{"compound": "Nb₂C (diniobium carbide)", "space_group": "P3̄m1, No. 164", "method": "rSCAN", "volume [Å³ per atom]": 14.1}
{"compound": "Rb2CsKAg4Te4", "space_group": "C2/m", "method": "r2SCAN+SOC", "volume [Å³ per atom]": 34.9}
{"compound": "ZnSnF₆ (zinc hexafluorostannate)", "space_group": "R3̄, No. 148", "system": "(0001) in-plane biaxial strain of -1.5%", "method": "PBEsol", "volume [Å³ per atom]": 13.4, "experimental value": "unstrained ZnSnF6 (R-3): volume 13.55 Å³/atom (diffraction)"}
{"compound": "SiC (silicon carbide)", "space_group": "Cmmm, No. 65", "system": "under 2 GPa", "method": "vdW-DF3-opt2", "volume [Å³ per atom]": 14.3, "experimental value": "SiC (R3m) at ambient pressure: volume 10.35 Å³/atom (diffraction)"}
{"compound": "Ba₂MgS₃", "space_group": "Immm, No. 71", "method": "PBEsol", "volume [Å³ per atom]": 27.0}
{"compound": "MgF₂ (magnesium fluoride)", "space_group": "Fd3̄m, No. 227", "method": "PBEsol", "volume [Å³ per atom]": 26.8, "experimental value": "MgF2 (P42/mnm): volume 10.73 Å³/atom (diffraction)"}
{"compound": "TiZn₂Sb", "space_group": "I4̄m2, No. 119", "method": "r2SCAN", "volume [Å³ per atom]": 16.9}
{"compound": "Zn₄S₂SeTe", "space_group": "Pm, No. 6", "system": "-0.8% axial strain in the [100] direction", "method": "LDA", "volume [Å³ per atom]": 21.4}
{"compound": "HfTaTi₂N₄", "space_group": "Pmmm, No. 47", "method": "r2SCAN", "volume [Å³ per atom]": 10.4}
{"compound": "HfTiN₂O", "space_group": "I4mm, No. 107", "system": "(110) in-plane biaxial strain of -0.8%", "method": "r2SCAN", "volume [Å³ per atom]": 15.5}
{"compound": "Rb₂LaBiS₄", "space_group": "P2/m, No. 10", "method": "r2SCAN", "volume [Å³ per atom]": 29.9}
{"compound": "ZrNb₂N₃", "space_group": "P4/nmm, No. 129", "method": "HISS", "volume [Å³ per atom]": 10.9}